Y2C electride, dilute solid solution of iron | r2SCAN+rVV10 (remark: it replaces Y) | heat of solution at saturation: 1.83 eV | change of volume: -12.0 Å³ per solute atom | solute moment: -3.0 μB
NbCrGe in P-62m, dilute solid solution of manganese | DFT (r2SCAN) (remark: it replaces Cr) | heat of solution at saturation: -0.10 eV | change of volume: 0.1 Å³ per solute atom | solute moment: 3.4 μB
TiGeO4 in Cmmm, (100) surface, ending in O over TiGeO2, from the bulk band edges | DFT (r2SCAN) | ionization potential: 7.79 eV
Zn0.875Mg0.125GeO3 in R-3, substitutionally disordered alloy | hybrid DFT (HSE06) | computed band gap with spin-orbit coupling: 4.56 eV | computed least direct gap: 4.82 eV | computed gap bowing: 0.46 eV
BaTe3 in P-421m | r2SCAN+rVV10 | volume: 35.0 Å³/atom
BaPtZnSn2 in P4/nmm, neutral missing barium atom, Ba-rich | DFT (r2SCAN) | formation energy: 3.75 eV
InGa3O6 in Cm, self-trapped electron | DFT (r2SCAN) (remark: The perfect crystal gains by a distortion that a defect or a carrier set off in another calculation, so it is probably unstable at 0 K, and these numbers are for the undistorted form; no self-trapped carrier was found) | trapping energy: 0.00 eV
CuAlTeS in Cc, Si on Al's site, in the growth that favours it most | r2SCAN with HSE06 band edges | formation energy with Fermi level at valence band top (charge +1): 0.00 eV | formation energy with Fermi level at valence band top (charge 0): 1.57 eV | formation energy with Fermi level at valence band top (charge -1): 3.14 eV | formation energy with Fermi level at valence band top (charge -2): 5.73 eV | formation energy with Fermi level at valence band top (charge -3): 8.35 eV
C10H8MnN6O4S2 in P-1 | r2SCAN+rVV10 | volume: 11.2 Å³/atom [experiment: volume 11.80 Å³/atom (293 K, diffraction)]
hexagonal GaN, interstitial hydrogen | hybrid DFT (HSE06) (remark: shallow levels aren't counted) | highest stable charge: 1 e | lowest stable charge: -1 e
GaAs, F_{i} diffusion, zinc-blende, charge state -1 | DFT (r2SCAN) (remark: not checked against measurements) | migration barrier (in all three dimensions): 1.05 eV
(100)-oriented Mo4O11 surface in Pnma, outermost layer half a plane of O, subsurface MoO | DFT (r2SCAN) | surface energy: 0.56 J/m2
HfZrO4 in P-1, missing hafnium atom, Δμ at the growth limit of lowest defect ΔH_f | r2SCAN with HSE06 band edges (remark: further charges may be stable) | formation energy with Fermi level in mid gap: 3.25 eV
AgCuAl2Se4 in I-42m, Si on Al's site, in the growth that favours it most | r2SCAN with HSE06 band edges | formation energy with Fermi level in mid gap: 0.86 eV
Tb3CuSnS7 in P63, Sb on Sn's site | hybrid DFT (HSE06) (remark: 4f levels left out) | transition level above valence band (+1/0): 1.36 eV | transition level below conduction band (+1/0): 1.20 eV | transition level above valence band (0/-1): 1.39 eV | transition level below conduction band (0/-1): 1.17 eV
BiSbO3 in Pnnm | r2SCAN+rVV10 | volume: 17.5 Å³/atom